We ran r2SCAN meta-GGA on Pt4MgGa5 (space group Cm) (+2% uniaxial strain along [001]) and found that its calculated band gap is 0.00 eV.

When Au4Ni (space group I4/mmm) is calculated with HISS, the calculated band gap is 0.00 eV.

When monoclinic C<sub>2</sub>H<sub>12</sub>Ga<sub>2</sub>N<sub>2</sub> (space group P2<sub>1</sub>/c) (P = 2 GPa) is calculated with HSE06+D3(BJ), the calculated band gap is 5.87 eV.

We ran OFR2 on tetragonal LaFeCN (space group P4/nmm) (P = 10 GPa) and found that its calculated band gap is 0.00 eV.

We ran mBEEF on orthorhombic SnO (space group Cmce) and found that its calculated band gap is 1.70 eV. Experimentally, SnO (P4/nmm) has a band gap of 0.7 eV (indirect, optical absorption).

When C20H12F2N4O4 (space group C2/c) is calculated with DFT-LDA, the calculated band gap is 1.39 eV.

We ran GW (G₀W₀@r2SCAN) on tetragonal Rb<sub>2</sub>TaSBr<sub>5</sub> (space group I4mm) (lattice fixed to that of Cs<sub>2</sub>TaSBr<sub>5</sub>) and found that its calculated band gap is 4.15 eV.

We ran HSE06+D3 on MgGeO3 (space group P21/m) (+1.5% uniaxial strain along [010]) and found that its calculated band gap is 5.07 eV. Measurements on unstrained MgGeO3 (Pbca) find an optical gap of 5.68 eV (polycrystal, 295 K, diffuse reflectance).

When orthorhombic SnO<sub>2</sub> (space group Ama2) is calculated with PBEsol+D3(BJ), the calculated band gap is 2.21 eV. When SnO2 (tetragonal) is measured, the band gap is 3.6 eV (bulk value).

When triclinic C<sub>10</sub>H<sub>10</sub>O<sub>4</sub>S<sub>2</sub> (space group P-1) (P = 8 GPa) is calculated with r2SCAN+D3(BJ), the calculated band gap is 2.68 eV.

We ran PBEsol+D3(BJ) on cubic Ca<sub>6</sub>Cd<sub>2</sub>N (space group Fm-3m) (-1% equibiaxial strain in (111)) and found that its calculated band gap is 0.00 eV.

We ran PBE0 on orthorhombic Ag<sub>2</sub>SiSeTe<sub>2</sub> (space group Cmc2<sub>1</sub>) (+0.8% equibiaxial strain in (100)) and found that its calculated band gap is 1.65 eV.

When orthorhombic SrNdPd<sub>2</sub>As<sub>2</sub> (space group Imm2) is calculated with HISS, the calculated band gap is 0.00 eV.

We ran HSE06 hybrid DFT on trigonal MgHg<sub>2</sub>Se<sub>3</sub> (space group P-3m1) and found that its calculated band gap is 0.00 eV.

We ran v2-sregTM on monoclinic YAlCl<sub>6</sub> (space group C2) (+1% equibiaxial strain in (001)) and found that its calculated band gap is 4.71 eV.

We ran HISS on C9H6AuClN3PS3 (space group P-1) (at 2 GPa) and found that its calculated band gap is 4.20 eV.

We ran SOGGA on Sn3Si (space group Imm2) and found that its calculated band gap is 0.00 eV.

When tetragonal Hf<sub>4</sub>MnPd<sub>3</sub> (space group P4/mmm) (lattice fixed to that of Ti<sub>4</sub>MnPd<sub>3</sub>) is calculated with BEEF-vdW, the calculated band gap is 0.00 eV.

We ran HSE06 hybrid DFT on triclinic Hf<sub>4</sub>CN<sub>2</sub> (space group P-1) and found that its calculated band gap is 0.00 eV.

When stannite Cu<sub>2</sub>HgGeS<sub>4</sub> (-2% uniaxial strain parallel to [100]) is calculated with HSE06 hybrid DFT, the calculated band gap is 1.20 eV. When unstrained Cu2HgGeS4 (high-temperature orthorhombic, Pmn21) is measured, the band gap is 1.6 eV.

We ran HSE03 on rhombohedral Sc<sub>2</sub>S<sub>2</sub>Se (space group R-3m) and found that its calculated band gap is 2.53 eV.

When tetragonal Pt<sub>7</sub>Co (space group I4/mmm) is calculated with PBEsol+DMFT (remark: not the ground state), the calculated band gap is 0.00 eV.

We ran HSE06 hybrid DFT on ilmenite-type LiNbO<sub>3</sub> (space group R-3) (+2.25% uniaxial strain parallel to [1-100]) and found that its calculated band gap is 5.52 eV. Experimentally, unstrained LiNbO3 (R3c) has a band gap of 3.9 eV.

When tetragonal BaAg<sub>2</sub>AlSe<sub>4</sub> (space group I-42m) is calculated with HISS, the calculated band gap is 0.00 eV.